Simulation summary

Crystal & Space group & Case & Theory & Result & experiment \\
\hline
sphalerite ZnTe & - & - & PBE+D3 & lattice parameter a 6.086 Å & a = 6.13 Å (zincblende, 300 K) \\
baddeleyite (ZrO$_2$) & - & - & DFT (r2SCAN) & lattice parameter a 5.154 Å; unit-cell edge length b 5.226 Å; lattice constant c 5.332 Å; interaxial angle β 99.41 degrees & a = 5.147, b = 5.205, c = 5.319 Å (powder XRD, on the paper's own axes) \\
orthorhombic I & - & structure from r2SCAN with the rVV10 vdW correction & QSGW & calculated energy band gap 2.44 eV & band gap = 1.3 eV \\
monoclinic TaPt$_3$ intermetallic & P2$_1$/m & - & r2SCAN+rVV10 & formation energy -0.78 eV per atom & - \\